Computed values

At the DFT (r2SCAN) level, antifluorite lithium selenide shows a mean atomic volume of 17.9 Å^3/atom. In experiments on it, the volume is 18.05 Å³/atom (diffraction).

At the RPBE level, alpha-Ta2C (P-3m1) (-1.2% biaxial strain in the (0001) plane) shows a mean atomic volume of 13.9 Å^3/atom. When unstrained Ta2C (P-3m1) is measured, the volume is 13.77 Å³/atom (293 K, diffraction).

At the BLYP+D3(BJ) level, hexagonal lithium peroxide (P = 1.5 GPa) shows a mean atomic volume of 7.7 Å^3/atom. Measurements on LiO (P63/mmc) at ambient pressure find a volume of 8.37 Å³/atom (diffraction).

At the PET-OMat-S (machine-learned potential) level, Rb2PtC2 (P-3m1) (-1.5% (0001) biaxial strain) shows a mean atomic volume of 26.3 Å^3/atom. Experiment gives unstrained Rb2PtC2 (P-3m1) a volume of 26.08 Å³/atom (diffraction).

According to DFT (PBE), HfWN (P3m1) has a mean atomic volume of 13.8 Å^3/atom.

According to DFT (PBEsol), MgZnO2 (P-6m2) (-2% biaxial strain in the (0001) plane) has a mean atomic volume of 10.9 Å^3/atom.

At the SCAN level, rock-salt CaSe (Fm-3m) shows a mean atomic volume of 26.2 Å^3/atom.

At the WC level, TaNbCN (P3m1) shows a mean atomic volume of 13.4 Å^3/atom.

According to DFT (PBEsol), Ti2NbCN2 (P3m1) has a mean atomic volume of 9.9 Å^3/atom.

According to PET-MAD-S 1.6 (machine-learned potential), AlB2-type zirconium diboride (P6/mmm) (ε_[11-20] = +1.6%, uniaxial) has a mean atomic volume of 10.4 Å^3/atom. In the lab, unstrained ZrB2 (P6/mmm) shows a volume of 10.18 Å³/atom (diffraction).

At the DFT (PBEsol) level, SiGe (R-3m) shows a mean atomic volume of 21.3 Å^3/atom.

According to r2SCAN+rVV10, ε-titanium dihydride (P = 3 GPa) has a mean atomic volume of 6.9 Å^3/atom. In experiments on TiH2 (I4/mmm) at ambient pressure, the volume is 7.25 Å³/atom (diffraction).